Calculated properties

Formula & Symmetry & Case & Method & Volume [Å³/atom] & expt. \\
\hline
Ti$_{2}$AlS$_{4}$ (titanium aluminum sulfide) & No. 227 & at 9 GPa & GFN1-xTB (tight binding) & 15.8 & - \\
alpha-V2O5 & Pmmn & at 0.5 GPa & PBE+D3(BJ) & 12.7 & V2O5 (Pmmn) at ambient pressure: volume 12.65 Å³/atom (diffraction) \\
CdSnO$_{2}$ (cadmium tin oxide) & No. 99 & - & optB88-vdW & 18.1 & - \\
willemite-II silicon nitride & No. 220 & +2.4% uniaxial deformation along [001] & GFN1-xTB (tight binding) & 10.5 & unstrained Si3N4 (P63/m): volume 10.39 Å³/atom (150 K, diffraction) \\